{"formula": "TiMoSiGe", "sg": "Pmm2", "case": "As substituting for Ge, 1 in 8", "xc": "OFR2", "density of states within about 0.4 eV of the Fermi energy [states/eV per atom]": 0.641}
{"formula": "Zr3RhCu2Al3", "sg": "#189", "case": "Ga-on-Al substitution (Ga(Al)), Ga doping level: 16.7%", "xc": "GGA-PBEsol", "density of states within about 0.4 eV of the Fermi energy [states/eV per atom]": 0.758}
{"formula": "MgZnGa (001) surface", "sg": "#12", "case": "film 14.8 angstroms in thickness", "xc": "DFT-LDA", "remark": "doubtful: it includes the strain energy of another functional's geometry", "surface energy γ [J/m2]": 0.77}
{"formula": "L12 PtCu3", "case": "Zr-on-Pt substitution (Zr(Pt)), 1-in-8 replacement", "xc": "HSE06 hybrid DFT", "density of states within about 0.4 eV of the Fermi energy [states/eV per atom]": 0.263}
{"formula": "Zr4S7Se", "case": "Cl substituting for S (site 3 of 3) in a sheet, 1 in 21", "xc": "GGA-PBEsol", "remark": "doubtful", "vacuum work function [eV]": 5.17}
{"formula": "MoRuRhCo", "sg": "Pm", "case": "neutral Ru vacancy (next to 2 Co, 4 Mo, 4 Rh and 2 Ru), 32-atom cell, from the pure elements", "xc": "PET-OMat-S (machine-learned potential)", "E_form [eV]": 2.25}
{"formula": "TaV2W3 (110) surface", "sg": "#123", "case": "film 8.8 angstroms in thickness", "xc": "GGA-PBEsol", "vacuum work function [eV]": 4.83}
{"formula": "HfNbCuSi2", "sg": "#12", "case": "Zr-on-Nb substitution (Zr(Nb)), 1-in-6 replacement", "xc": "r2SCAN meta-GGA", "cell length a [angstrom]": 9.721, "unit cell dimension b [angstrom]": 3.801, "lattice parameter c [angstrom]": 9.384, "mean dopant-site bond length (CN = 8) [angstrom]": 2.807, "volume change per atom [%]": 1.020}
{"formula": "YHfSb", "sg": "#129", "case": "neutral H interstitial (H(i)), 24 atoms/cell", "xc": "r2SCAN meta-GGA", "density of states within about 0.4 eV of the Fermi energy [states/eV per atom]": 0.655}
{"formula": "MoRu2Ni", "case": "(100) film, about 8 Å thick ({11-20} on the underlying hexagonal axes)", "xc": "HSE06 hybrid DFT", "computed VBM–CBM gap [eV]": 0.00}
{"formula": "Na2LiPSe4 (100) surface", "sg": "#82", "case": "film 7.1 angstroms in thickness", "xc": "HSE06 hybrid DFT", "average distance from each atom to its closest neighbor [angstrom]": 2.429, "slab thickness d between the centres of the outermost atoms [angstrom]": 6.119, "shortest interatomic distance [angstrom]": 2.173}
{"formula": "LuNbO4", "sg": "C2/m", "case": "(001) surface, 20.2 Å film", "xc": "vdW-DF-cx", "electron affinity [eV]": 4.16}
{"formula": "LaCdGa2Al4", "sg": "#123", "xc": "BEEF-vdW", "V/N [A^3/atom]": 21.2}
{"formula": "Y5PtS4 (100) surface", "sg": "#139", "case": "film 7.8 angstroms in thickness", "xc": "r2SCAN+SOC", "density of states within about 0.2 eV of the Fermi energy [states/eV per atom]": 0.580}
{"formula": "La8Sn5P", "sg": "#82", "case": "neutral native Sn interstitial (Sn(i)), 28 atoms/cell", "xc": "r2SCAN+SOC", "density of states within about 0.4 eV of the Fermi energy [states/eV per atom]": 0.712}
{"formula": "scandium aluminate perovskite", "sg": "#62", "case": "Er-on-Sc substitution (Er(Sc)), 1-in-8 replacement", "xc": "GGA-PBEsol", "energy of substitution [eV]": 0.53}
{"formula": "YRh4Ga2Al", "sg": "R-3m", "case": "neutral Rh vacancy (11-fold site), 32-atom cell, from the pure elements", "xc": "BEEF-vdW", "remark": "doubtful: it includes the strain energy of another functional's geometry", "E_form [eV]": 1.05}
{"formula": "InGa2P2As", "sg": "#156", "case": "neutral Ga-site vacancy (V(Ga)) (site 3 of 4), 36 atoms/cell", "xc": "optB86b-vdW", "computed ε(lowest unoccupied) − ε(highest occupied) [eV]": 0.000}
{"formula": "BaPtGa", "sg": "#129", "xc": "HSE12s", "computed VBM–CBM gap [eV]": 0.00}
{"formula": "In6P5As", "sg": "#115", "case": "Sb-on-P substitution (Sb(P)) (site 2 of 3), 1-in-10 replacement", "xc": "MACE-MPA-0 (machine-learned potential)", "energy of substitution [eV]": 0.44}
{"formula": "Y2Au3Zn4Al", "sg": "#21", "xc": "r2SCAN meta-GGA", "density of states within about 0.4 eV of the Fermi energy [states/eV per atom]": 0.440}
{"formula": "Pd2CuAl", "sg": "#47", "xc": "r2SCAN meta-GGA", "V/N [A^3/atom]": 13.6}
{"formula": "Zr5GaSn3", "sg": "#193", "case": "As-on-Sn substitution (As(Sn)), 1-in-12 replacement", "xc": "r2SCAN meta-GGA", "density of states within about 0.4 eV of the Fermi energy [states/eV per atom]": 0.575}
{"formula": "GeCu2O4", "sg": "#15", "xc": "HSE06 hybrid DFT", "computed width of the largest electronic gap close to EF [eV]": 3.194, "computed ε(lowest unoccupied) − ε(highest occupied) [eV]": 3.194, "max. atomic spin moment ms [μB]": 0.740, "experiment": "GeCu2O4 (I41/amd): ordered moment = 0.89 μB (for Cu, 2 K, neutron powder diffraction)"}
{"formula": "V3W3N4", "sg": "#99", "xc": "r2SCAN meta-GGA", "E_f [eV atom⁻¹]": -0.72}
{"formula": "AsOF", "sg": "#4", "case": "Se-on-O substitution (Se(O)), Se doping level: 8.33%", "xc": "HSE06+D3(BJ)", "computed width of the largest electronic gap close to EF [eV]": 4.638, "computed ε(lowest unoccupied) − ε(highest occupied) [eV]": 4.638}
{"formula": "PbHg3Te4", "sg": "#215", "case": "Sb-on-Pb substitution (Sb(Pb)), 1-in-4 replacement", "xc": "DFT-LDA", "computed ε(lowest unoccupied) − ε(highest occupied) [eV]": 0.000}
{"formula": "Zr4FeNi", "sg": "I422", "case": "Co substituting for Ni, 1 in 4", "xc": "r2SCAN meta-GGA", "cell length a [angstrom]": 6.302, "lattice parameter c [angstrom]": 5.610, "mean dopant-site bond length (CN = 10) [angstrom]": 2.721, "volume change per atom [%]": -0.028}
{"formula": "ScNbPd6", "sg": "#123", "xc": "DFT-LDA", "density of states within about 0.4 eV of the Fermi energy [states/eV per atom]": 0.493}
{"formula": "Sc2V3O8", "sg": "C2/m", "case": "(100) surface, 5.0 Å film", "xc": "GGA-PBEsol", "computed VBM–CBM gap [eV]": 0.00}
{"formula": "B2 PdAl", "case": "Ti-on-Al substitution (Ti(Al)), 1-in-16 replacement", "xc": "r2SCAN+D3(BJ)-ATM", "remark": "doubtful", "energy of substitution [eV]": 0.80}
{"formula": "Y2ScAlO6", "sg": "#14", "xc": "MACE-MPA-0 (machine-learned potential)", "E_f [eV atom⁻¹]": -3.56}